First-principles data

IrNi4 in I4/m, #87 / hybrid DFT (HSE06) / cell volume per atom: 11.9 Å3/atom
La2AgSn in Fm-3m, #225 / r2SCAN-L / cell volume per atom: 29.6 Å3/atom
Pt2Ni2CuRu3 in Fmmm, #69, +2% biaxial strain parallel to (001) / DFT-PBEsol / cell volume per atom: 13.1 Å3/atom
LaPdIn2Si in Imm2, #44 / DFT (r2SCAN) / cell volume per atom: 22.2 Å3/atom
TiNbMo2O6 in R3, #146 / DFT (r2SCAN) / cell volume per atom: 11.1 Å3/atom
IrAg7 in Fm-3m, #225, +1.5% biaxial strain parallel to (001) / DFT (r2SCAN) / cell volume per atom: 16.9 Å3/atom
Hf2N2Se in Immm, #71 / DFT (r2SCAN) / cell volume per atom: 17.3 Å3/atom
calcite CaCO3 in R-3c, #167, +0.75% biaxial strain parallel to (10-10) / DFT-PBEsol / cell volume per atom: 12.3 Å3/atom; vs observed: unstrained CaCO3 (R-3c): volume 12.26 Å³/atom (diffraction)
Pd5Li in Cmmm / DFT (r2SCAN) / cell volume per atom: 14.5 Å3/atom
NaLi3Sr2Se4 in Cm, #8 / DFT-PBEsol / cell volume per atom: 23.8 Å3/atom
CoAsS in Pmn21, #31 / DFT (r2SCAN) / cell volume per atom: 14.7 Å3/atom; vs observed: CoAsS (Pca21): volume 14.49 Å³/atom (diffraction)
Hf2CN in Pmmn, #59 / DFT-PBEsol / cell volume per atom: 11.8 Å3/atom